r2SCAN+U predicts that KScV3O5 [Pm] has a cell volume per atom of 11.5 Å³/atom. r²SCAN predicts that URuSi [Pnma] has a cell volume per atom of 17.7 Å³/atom. HSE predicts that Li3BeCd2P3 [Cc] has a computed lowest direct bandgap of 2.19 eV. GGA-PBE gives CsAuI2Cl [C2/m] a net magnetic moment μ of 0.00 μB per atom. HSE predicts that Ag3AsO4 [P-43n] has a computed band gap of 1.32 eV. As measured, it has a band gap of 1.55 eV (powder, diffuse reflectance). r²SCAN predicts that double perovskite Ba2YBiO6 [Fm-3m] has an E_form of -2.67 eV/atom. r²SCAN predicts that ZrMoAl [Cmcm] has a cell volume per atom of 17.9 Å³/atom. r²SCAN predicts that Ra2ScNbO6 [I4/mmm] has an E_form of -3.32 eV/atom.